Simulation summary

Task: estimate the r²SCAN result for ordered Sn0.5Ge0.5S0.5Se0.5 (space group R3m).
Answer: calculated electronic band gap 0.42 eV

Q: What does r²SCAN give for Fe substituting for Hf in Ba3ZrHf2O9 (space group P4/mmm) (1 in 4)?
A: The M_tot per cell is 4 μB and the maximum local spin moment is 3.206 μB.

Q: What does r²SCAN give for a neutral Ti vacancy in TiNbCN (space group P-1) (32-atom cell)?
A: The average nearest-neighbor outward relaxation at the defect site is 0.083 Å and the maximum host-atom displacement is 0.164 Å.

Q: What does PBE give for ordered Si0.75Ge0.25 (space group Cc)?
A: The lattice parameter a is 9.534 Å, the lattice parameter b is 6.759 Å, the c lattice constant is 6.754 Å, the crystallographic density Dx is 3.377 g/cc, the avg. NN distance rNN is 2.371 Å and the angle β between the conventional lattice vectors a and c is 134.9 degrees.

Q: What does RPBE give for the (100) surface of SnSi2Ge3 (space group I-4m2) (6.1 Å film, hydrogen-capped)?
A: The E_vac − E_CBM is 3.19 eV.

Q: What does r²SCAN give for the (010) face of ordered GeSe0.5Te0.5 (space group Cm) (8.1 Å film)?
A: The calculated min. direct gap is 1.169 eV.

Q: What does r²SCAN give for Pb substituting for Li (next to 4 Bi and 4 Li) in cubic trilithium bismuthide (1 in 24)?
A: The energy of substitution is 2.51 eV.

Q: What does r²SCAN give for the (001) face of rock-salt calcium monoselenide (14.7 Å film)?
A: The ionisation energy is 5.00 eV.

Task: estimate the PBEsol result for the (11-20) face of Ca1 Sb2 Zn2 (space group P-3m1) (6.6 Å film).
Answer: calculated electronic band gap 0.39 eV
Experimentally, bulk Ca1 Sb2 Zn2 (P-3m1) has a band gap of 0.26 eV (polycrystal, thermal gap from the Seebeck maximum).

Q: What does TPSS give for B1 common salt?
A: The bulk modulus K is 21 GPa.
Measurements on it find a bulk modulus of 24 GPa (NaCl structure, 298 K, adiabatic).

Q: What does PBE give for the (001) face of white tin (elemental tin) (12.1 Å film)?
A: The avg. NN distance rNN is 3.092 Å, the film thickness (nucleus to nucleus) is 10.71 Å and the separation of the closest pair of atoms is 3.029 Å.

Task: estimate the HSE06@PBE result for a neutral Sb vacancy (5-fold site) in I2 S1 Sb2 Se1 (space group Pmn2_1) (24-atom cell).
Answer: calculated largest energy gap near the Fermi level 0.893 eV, calculated gap between the highest occupied and lowest unoccupied levels 0.400 eV, M_tot per cell 1 μB and maximum local spin moment 0.124 μB

Q: What does LDA give for the (100) face of potassium chloroaurate (space group I4/mcm) (3.5 Å film)?
A: The E_surf is 0.18 J m-2.

Task: estimate the PBEsol result for Sn substituting for Sc in Ga1 O3 Sc1 (space group R3c) (12.5% Sn).
Answer: lattice parameter a 5.195 Å, c lattice constant 13.76 Å, average of the 6 shortest interatomic distances from the doping site 2.183 Å and ΔV_atom/V_atom 1.400 %

Q: What does PET-OMAD-S (machine-learned potential) give for the (010) surface of TaMo (space group Cmmm) (9.2 Å film)?
A: The E_surf is 2.74 J m-2.

Task: estimate the PBEsol result for Ti substituting for Ta in ordered Ta0.25Nb0.75C (space group Pmm2) (1 in 4).
Answer: lattice parameter a 3.115 Å, lattice parameter b 10.66 Å, c lattice constant 5.396 Å, average of the 6 shortest interatomic distances from the doping site 2.217 Å and ΔV_atom/V_atom -0.506 %

Task: estimate the optB88-vdW result for Au1 Cu3 Pb2 Zr3 (space group P-62m).
Answer: heat of formation -0.12 eV atom⁻¹

Task: estimate the SCAN result for P substituting for Se in CdI2-type hafnium(IV) selenide (1 in 18) (remark: doubtful: it includes the strain energy of another functional's geometry).
Answer: energy of substitution 2.07 eV

Q: What does PBE give for the (10-10) face of Ag1 Mg1 (space group R-3m) (5.2 Å film)?
A: The vacuum work function is 4.08 eV.

Task: estimate the PBEsol result for a neutral Ge vacancy in Ag2GeS3 (space group Cm) (36-atom cell).
Answer: average nearest-neighbor outward relaxation at the defect site -0.363 Å and maximum host-atom displacement 0.932 Å

Q: What does PET-OMat-S (machine-learned potential) give for ordered Zr0.5Ti0.5Si (space group Pmn2_1)?
A: The mean atomic volume is 16.4 Å3/atom.

Task: estimate the PBE result for Cu1 Ga1 Se1 Te1 (space group Cc) (remark: without LO-TO splitting).
Answer: highest phonon wavenumber at q = 0 (without LO–TO splitting) 224 1/cm

Q: What does GW (G₀W₀@PBEsol) give for GaAlO3 (space group R32)?
A: The calculated electronic band gap is 6.35 eV.
As measured, GaAlO3 (alloy, R-3c) has a band gap of 6.45 eV (film, XPS energy-loss onset).

Task: estimate the PET-OMat-S (machine-learned potential) result for Co1 Fe2 Pd1 (space group Pmma).
Answer: mean atomic volume 12.7 Å3/atom

Task: estimate the PW91 result for T2-MgAl2C2 (space group P-3m1).
Answer: calculated min. direct gap 3.002 eV

Task: estimate the SevenNet-0+D3(BJ) (machine-learned potential) result for SbBr3 (space group C2/m).
Answer: heat of formation -0.87 eV atom⁻¹
Experimentally, SbBr3 (phase not stated) has a formation enthalpy of -62 kcal/mol (298 K).

Task: estimate the r²SCAN result for the (10-10) face of ε-titanium(II) oxide (7.1 Å film).
Answer: DOS within ~0.2 eV of EF 0.610 states/eV per atom

Q: What does PBE+D3(BJ) give for a sheet of ZrTiSe4 (space group P2/m) (3 layers)?
A: The avg. NN distance rNN is 2.587 Å, the thickness between the outermost atoms is 15.18 Å and the average layer-to-layer distance is 5.977 Å.

Task: estimate the LDA result for the (001) face of Al2 Ni1 (space group Immm) (4.0 Å film).
Answer: DOS within ~0.2 eV of EF 0.723 states/eV per atom

Q: What does revTPSS give for ordered CdS0.5Se0.5 (space group P3m1)?
A: The calculated min. direct gap is 0.876 eV.

Task: estimate the PBE result for the (001) face of FeSi-type osmium monosilicide (space group P2_13) (7.2 Å film).
Answer: calculated electronic band gap 0.00 eV
Experimentally, bulk OsSi (cubic FeSi type, P213) has a band gap of 0.34 eV (300 K).

Q: What does PBE+D3(BJ) give for Mo1 S4 Sn1 (space group C2/m)?
A: The average layer-to-layer distance is 5.778 Å.